Calculated properties

| Formula | Space group | Case | Method | Theoretical band gap [eV] | measured |
|---|---|---|---|---|---|
| Li2O(111) surface | Fm-3m, No. 225 | d_slab = 10.5 Å | HSE06@PBE | 4.27 | bulk Li2O (Fm-3m): band gap 8.0 eV (single crystal) |
| Ba2ZrTiO6 | P4mm, No. 99 | - | HSE03 | 3.62 | Ba2ZrTiO6 (alloy, Pm-3m): band gap 3.3 eV (diffuse reflectance) |
| cubic BaSnO3 | - | - | rSCAN | 1.49 | band gap 3.2 eV (perovskite) |
| Hf2Pd(100) surface | I4/mmm, No. 139 | d_slab = 4.9 Å | r2SCAN+D3(BJ) | 0.00 | - |